{"compound": "EuB₆", "space_group": "Pm3̄m, cubic", "method": "vdW-DF3-opt2", "volume [Å³ per atom]": 10.1, "observed": "volume = 10.51 Å³/atom (diffraction)"}
{"compound": "CaF₂", "space_group": "Fm3̄m, cubic", "method": "HSE06+D3", "volume [Å³ per atom]": 13.2, "observed": "volume = 13.58 Å³/atom (diffraction)"}